## CoO(OH) in R3m
derived from a Pourbaix diagram (r2SCAN+U, with tabulated energies of ions and oxides) results
max. ΔG_pbx per Co atom (pH 14, 0.6 to 1.5 V): 0.17 eV